{"compound": "B2 TiCo", "space_group": "Pm3̄m", "method": "DFT (r2SCAN)", "formation energy [eV per atom]": -0.41, "measured": "formation enthalpy = -82.6 kJ/mol (298 K, direct synthesis calorimetry)"}
{"compound": "MoAlSiH", "space_group": "Pnma", "method": "DFT (r2SCAN)", "formation energy [eV per atom]": -0.18}
{"compound": "magnesium tungstate", "space_group": "Cmmm", "method": "r²SCAN+U", "formation energy [eV per atom]": -2.46, "measured": "MgWO4 (P2/c): formation enthalpy = -1515.1 kJ/mol (298 K)"}
{"compound": "BiMg₁₆As₇N₂₄", "space_group": "Pm", "method": "r²SCANh", "formation energy [eV per atom]": -0.59}
{"compound": "LiCu2Cd2In3Se8", "space_group": "Pmm2", "method": "r²SCAN+rVV10", "formation energy [eV per atom]": -0.68}
{"compound": "CsSc₄RuS₄", "space_group": "R3̄m", "method": "DFT (r2SCAN)", "formation energy [eV per atom]": -1.61}
{"compound": "MnTaN", "space_group": "P4/nmm", "method": "DFT (r2SCAN)", "formation energy [eV per atom]": -0.77}
{"compound": "scandium molybdate", "space_group": "Pbcn", "method": "DFT (r2SCAN)", "formation energy [eV per atom]": -2.67}
{"compound": "NiSn₃As₄", "space_group": "I4̄2m", "method": "r²SCAN+rVV10", "formation energy [eV per atom]": -0.09}
{"compound": "C₈P₄N₁₂S₈", "space_group": "P1̄", "method": "r²SCAN+rVV10", "formation energy [eV per atom]": 0.07}
{"compound": "Ca₂Y₈Th₂C₁₅", "space_group": "P2/m", "method": "DFT-PBEsol", "formation energy [eV per atom]": -0.28}
{"compound": "GdCd₇Zn₈AsTe₇Se₈", "space_group": "Cm", "method": "r²SCAN+rVV10", "formation energy [eV per atom]": -0.68}
{"compound": "Al₃₂Sn₁₅Te₁₆Se", "space_group": "P4̄", "method": "HSEsol", "formation energy [eV per atom]": -0.15}
{"compound": "LaMoO₃", "space_group": "Pnma", "method": "r²SCAN+U", "formation energy [eV per atom]": -2.96}
{"compound": "TaW17MoS35", "space_group": "Cm", "method": "optB86b-vdW", "formation energy [eV per atom]": -0.82}
{"compound": "Hf₁₉Os₂₅Ga₁₁", "space_group": "I4", "method": "DFT (r2SCAN)", "formation energy [eV per atom]": -0.61}
{"compound": "NaSrBi2Se4", "space_group": "I-4m2", "method": "r²SCAN+rVV10", "formation energy [eV per atom]": -1.05}
{"compound": "BaInAlO₄", "space_group": "P6₃", "method": "DFT (r2SCAN)", "formation energy [eV per atom]": -2.68}
{"compound": "ScNiAs", "space_group": "F4̄3m", "method": "r²SCANh", "formation energy [eV per atom]": -1.14}
{"compound": "BiSeI", "space_group": "P3m1", "method": "rev-vdW-DF2", "formation energy [eV per atom]": -0.42, "measured": "BiSeI (Pnma): formation enthalpy = -103 kJ/mol, or -0.355 eV per atom (at 298 K, by electromotive force measurements)"}
{"compound": "Li₂BiSbS₄", "space_group": "Pmn2₁", "method": "r²SCAN+D4", "formation energy [eV per atom]": -0.82}
{"compound": "Pd₂Cu₉Au₂Zn₃Sb₂", "space_group": "P3̄m1", "method": "DFT (r2SCAN)", "formation energy [eV per atom]": -0.08}
{"compound": "Mg₇Zn₈AlOF₃₁", "space_group": "Cm", "method": "r²SCAN+rVV10", "formation energy [eV per atom]": -3.22}
{"compound": "ZnBeTe₂", "space_group": "P4̄m2", "method": "DFT (r2SCAN)", "formation energy [eV per atom]": -0.50}
{"compound": "Rb3W2O8", "space_group": "C2/m", "method": "DFT (r2SCAN)", "formation energy [eV per atom]": -2.19}
{"compound": "LiGaMo4O8", "space_group": "F-43m", "method": "r²SCAN+U", "formation energy [eV per atom]": -2.00}
{"compound": "Sr₃GeO₅", "space_group": "P4/ncc", "method": "r²SCAN+rVV10", "formation energy [eV per atom]": -2.85}
{"compound": "Na₂Zr₇N₁₀", "space_group": "C2/m", "method": "DFT (r2SCAN)", "formation energy [eV per atom]": -1.63}
{"compound": "SrZr₃C₂N₂", "space_group": "R3̄m", "method": "DFT (r2SCAN)", "formation energy [eV per atom]": -1.26}
{"compound": "Hf₈N₈Te₉", "space_group": "R3̄m", "method": "DFT (r2SCAN)", "formation energy [eV per atom]": -1.23}
{"compound": "ordered Ba₁.₅Sr₁.₅BeO₄", "space_group": "C2", "method": "DFT (r2SCAN)", "formation energy [eV per atom]": -2.91}
{"compound": "Pr₇O₈Te₂", "space_group": "I4mm", "method": "r²SCAN+rVV10", "formation energy [eV per atom]": -3.17}